DFT results

With HSE06@PBE, we obtain for Cd4ZnTe5(1 0 0) surface [Imm2, No. 44] (4.6 Å film) a theoretical band gap of 2.69 eV. Measurements on Cd0.8Zn0.2Te (alloy, F-43m) find an optical gap of 1.57 eV (300 K, transmission cut-on energy, optical transmission).
Calculations on tetragonal SiS2(1 1 0) surface (10.0 Å film) with DFT (PBEsol) yield a theoretical band gap of 2.42 eV.
With B3LYP+D3(BJ), we obtain for delafossite CuGaO2(11-20) surface (7.4 Å film) a theoretical band gap of 2.39 eV. In experiments on bulk CuGaO2 (R-3m), the band gap is 2.55 eV (powder, optical absorption).
Calculations on a (100) surface slab of PdPtS2 (about 9 Å thick ({101} on the underlying tetragonal axes)) with DFT-LDA yield a theoretical band gap of 0.15 eV.